Simulation summary

* Zn4N2ICl in Pmn21: r2SCAN+rVV10 volume per atom 18.2 Å³ per atom
* Fe3O4 in #6: r2SCAN+U volume per atom 11.0 Å³ per atom [experimental value: Fe3O4 (Fd-3m): volume = 10.53 Å³/atom (10 K, diffraction)]
* Cu4Hf3O8 in #166: DFT-r2SCAN volume per atom 13.9 Å³ per atom
* Li2ZnTiO4 in P4/nmm: DFT-r2SCAN volume per atom 9.0 Å³ per atom